Calculated properties

Cs2 H5 In1 in P4/mmm | r2SCAN | calculated E_gap 1.98 eV
Fe3 Pd4 in C2/m | PBEsol | volume 13.4 Å3/atom
Al1 Co2 Si1 in Fm-3m, AFM, alternating (001) planes | WC (remark: doubtful: it includes the strain energy of another functional's geometry) | ΔE vs. the FM-initialized calculation 25.71 meV per Co atom
Ta2NbMo5 in I4/mmm | r2SCAN | stiffness matrix element C33 433.4 GPa | stiffness matrix element C44 84.74 GPa | Poisson's ratio (Voigt–Reuss–Hill average) 0.318 | longitudinal wave velocity of the polycrystalline aggregate 5.677 km s⁻¹ | polycrystalline transverse sound velocity 2.936 km s⁻¹ | elastic-constant Debye temperature TD 385.2 K
RuGe4 in P3121 | HSE06 | volume 17.2 Å3/atom
Ti8NiHg3 in P4/mmm | PBEsol | min. optical phonon freq. at Γ (imag. as negative) 36.48 1/cm
La4 P1 Te3 in Cmmm | r2SCAN+SOC | calculated E_gap 0.00 eV
In3Al4AsBi6 in R3m | PET-OMAD-S (machine-learned potential) | bulk modulus K 42 GPa
Li2 O6 Si1 W1 in R3 | PBEsol | ε(0) 17.1
Co1 Si1 Sm1 in P4/nmm, pressure: 3 GPa | PBEsol+DMFT | largest local d moment surviving at long times in the paramagnet 0.189 μB | largest equal-time local magnetic moment of any d shell 1.385 μB | effective mass enhancement 1.205
O3 W1 in P-421m, -2.4% strain along [001], no Poisson relaxation | PBEsol | strain energy 6.950 meV atom⁻¹ | axial stress under uniaxial loading (tensile positive) -6.447 GPa
rock-salt YN in Fm-3m | PET-OMAD-S (machine-learned potential) | volume 14.3 Å3/atom; vs measured: volume 14.50 Å³/atom (diffraction)